PBEsol gives Pt2CoNiAl6 (Pm) an average DOS within approximately ±0.2 eV of the Fermi level of 0.315 states/eV per atom.
TM gives silver antimony sulfide (Pma2) a reflectance R at λ = 589 nm of 54.50 %, an imaginary refractive index (589 nm) of 3.211, a n(193 nm) of 1.371 and an imaginary refractive index (193 nm) of 1.845.
PET-OMAD-S+D3(BJ) (machine-learned potential) predicts that BaCaSeTe (Cm) has a G_VRH of 24.63 GPa, a modulus of elasticity (Hill average) of 62.07 GPa, a maximum zone-centre phonon frequency ω_max of the modelled cell of 229.5 cm^-1, a relative energy vs. R3m ordering of 13.18 meV atom⁻¹, a Poisson's ratio (Voigt–Reuss–Hill average) of 0.260 and a longitudinal wave speed c_L in a polycrystal of 3.885 km/s.
HSE06 gives Hf4CN (Cmmm) (remark: doubtful: it includes the strain energy of another functional's geometry) a heat of formation of -1.05 eV/atom.
MS-B86bl predicts that Ba3Nb2TiO9 (P-3m1) has an average DOS within approximately ±0.4 eV of the Fermi level of 0.238 states/eV per atom.
r²SCAN gives Li2Lu2Pd2SiGe (R3m) an electron effective mass m* of 0.36 mₑ.
SCAN predicts that SrMnF6 (P312) (fixed CaMnF6 cell) has a net spin moment of 0.38 μB per atom.
PBEsol+DMFT gives HfMoZr4N6 (Pm) (-1.2% uniaxial strain along [001]) a maximum PM-phase persistent d-shell moment of 0.124 Bohr magnetons, a largest instantaneous d-shell moment m_inst of 1.631 Bohr magnetons and a quasiparticle mass renormalisation of 1.058.
r²SCAN gives BaCaMn4As4 (Pm) (biaxially strained by -1% in the (001) plane) an average DOS within approximately ±0.2 eV of the Fermi level of 0.528 states/eV per atom, a spin polarization P close to the Fermi level of 6.29 % and a maximum spin magnetic moment on a single atom of 3.591 Bohr magnetons.
AM05 predicts that Ba4CoCuSi6 (Fmm2) has an average DOS within approximately ±0.4 eV of the Fermi level of 0.595 states/eV per atom, a spin polarization P close to the Fermi level of -3.09 % and a maximum spin magnetic moment on a single atom of 0.246 Bohr magnetons.
PBEsol predicts that Zr2CoSi2 (Immm) has a heat of formation of -0.95 eV/atom.
PBEsol gives TaRh (P4/mmm) a Θ_D (elastic) of 332.0 K.
r2SCAN+D3(BJ) predicts that α-tetrafluoromethane (C2/c) (at 2 gigapascals) (remark: doubtful: two programs disagree under rVV10) has a mean atomic volume of 10.9 Å^3/atom. When CF4 (C2/c) at ambient pressure is measured, the volume is 13.28 Å³/atom (diffraction).
mBJ gives Ga2AlN2P (Imm2) a computed band gap of 1.29 eV.
LDA predicts that TiPdPb (F-43m) has an electron effective mass m* of 0.85 mₑ.
PBEsol predicts that MgZnIn4Se8 (R3m) has a mean atomic volume of 25.2 Å^3/atom.